zinc-blende cadmium(II) selenide (at 4 GPa) was studied in PBEsol+D3(BJ) (remark: without LO-TO splitting), where its highest zone-center phonon frequency equals 211 cm-1. Experiment gives CdSe (zincblende, F-43m) at ambient pressure a zone-centre TO phonon of 169 cm⁻¹ (300 K).
monoclinic ordered CuIn0.75Ga0.25O2 in P2/m was studied in DFT-PBE, where its calculated smallest direct gap equals 0.483 eV.
Cu (copper) (+1.6% uniaxial strain along [110]) was studied in DFT (LDA), where its calculated band gap equals 0.00 eV. Experiment gives unstrained Cu (Fm-3m) a band gap of 0 eV (a metal, no gap).
Within MACE-MPA-0 (machine-learned potential), orthorhombic PbBa in Cmcm (+1.6% biaxial strain in the (001) plane) is found to have a volume of 43.6 Å³/atom.
tetragonal ScSi2NbO8 in I-4m2 (on the lattice of LuSi2NbO8) was studied in DFT-PBE, where its static dielectric constant equals 18.9.
Within HSE06@PBE, orthorhombic Al5GaAs6 in Pmm2 (+3% biaxial strain in the (001) plane, other dimensions held) is found to have a calculated band gap of 1.60 eV.
trigonal Zn2CdTe3 in P3m1 (+2% uniaxial strain along [1-100]) was studied in DFT-PBE, where its mean electron effective mass equals 0.07 m_e.
orthorhombic Ti2CN in Pmm2 (-0.8% uniaxial strain along [010]) was studied in DFT-PBEsol, where its volume equals 10.0 Å³/atom.
Within PET-MAD-S 1.6 (machine-learned potential), Ruddlesden-Popper Sr2SnO4 in I4/mmm (+1.5% biaxial strain in the (001) plane) is found to have a volume of 15.2 Å³/atom.
Within DFT-PBE, an isolated sheet of ordered In0.75Ga0.25Te (+4.5% biaxial strain in its plane) is found to have an ionization energy of 5.27 eV.
tetragonal ordered PbHf0.5Ti0.5O3 in I4mm was studied in DFT-PBEsol, where its volume equals 13.1 Å³/atom.
tetragonal VTiO4 in P-421m (-3% biaxial strain in the (100) plane) was studied in DFT-PBEsol, where its lattice constant c equals 5.612 Å, its density equals 4.590 g/cm³, its mean distance to the nearest neighbour equals 1.889 Å, its shortest distance from V to its first shell of neighbours equals 1.871 Å, its longest distance from V to its first shell of neighbours equals 1.941 Å and its strain normal to the (100) plane equals 3.565 %.
Within DFT-PBEsol, rhombohedral ordered SnS1.75Se0.25 in R3m (+1.2% biaxial strain in the (0001) plane) is found to have a volume of 24.0 Å³/atom.
open-framework elemental silicon (Si24) in Cmcm (-3% biaxial strain in the (100) plane) was studied in DFT-PBEsol (remark: doubtful: the gap is so narrow that the bands may be inverted), where its hole mass (harmonic mean over directions) equals 0.293 m_e. In the lab, unstrained Si (phase not stated) shows a hole mass of 0.16 m_e (smallest effective mass).
hexagonal WAs in P63mc was studied in DFT-PBEsol, where its density of states within about 0.2 eV of the Fermi level equals 0.969 states/eV per atom.
orthorhombic Sn2Cu3Pd3 in Pmm2 was studied in DFT-PBEsol, where its volume equals 14.8 Å³/atom.
Within DFT-PBEsol, Fe2SeTe in P-6m2 (-3% uniaxial strain along [1-100]) is found to have a lattice constant a of 3.803 Å, a lattice constant c of 4.974 Å, a density of 8.321 g/cm³, a mean distance to the nearest neighbour of 2.436 Å, a shortest distance from Te to its first shell of neighbours of 2.562 Å and a longest distance from Te to its first shell of neighbours of 2.583 Å.
An isolated sheet of In2BiSbTe6 (+2% uniaxial strain along a shortest lattice vector, other dimensions held) was studied in DFT-PBEsol (remark: doubtful), where its electron affinity equals 5.20 eV.
Within DFT-PBEsol, Hf4CN3 in Cmmm (-0.75% uniaxial strain along [010]) is found to have a lattice constant a of 6.406 Å, a lattice constant b of 8.970 Å, a lattice constant c of 3.199 Å, a density of 13.87 g/cm³, a mean distance to the nearest neighbour of 2.239 Å and a shortest distance from N to its first shell of neighbours of 2.243 Å.
Within DFT-PBE, L12 Ni3Mn in Pm-3m (-1% uniaxial strain along [111]) is found to have a volume of 11.3 Å³/atom. Experiment gives unstrained Ni3Mn (Pm-3m) a volume of 11.60 Å³/atom (diffraction).
Within HSE06@PBE, monoclinic ordered Si0.5Ge0.5 in Cm (+1.6% biaxial strain in the (001) plane) is found to have a calculated band gap of 0.85 eV. Measurements on Si0.5Ge0.5 (alloy, amorphous) find an optical gap of 1.45 eV (film, hydrogenated a-Si,Ge:H, about 50 at.% Ge, glow discharge, Tauc plot).
Within DFT-PBE, Ba4InNbO8 in C2/m (remark: doubtful) is found to have a hole mass (harmonic mean over directions) of 1.864 m_e.
trigonal Sn2TiSSe5 in P3m1 (-1.5% uniaxial strain along [11-20]) was studied in HSE03, where its calculated smallest direct gap equals 0.662 eV.
tetragonal ordered Cu3Ta0.5Nb0.5Te4 in P-42m (+1.6% biaxial strain in the (110) plane, other dimensions held) was studied in PET-MAD-S 1.6 (machine-learned potential), where its energy relative to the unstrained cell equals 3.374 meV/atom and its mean in-plane stress, positive in tension equals 1.200 GPa.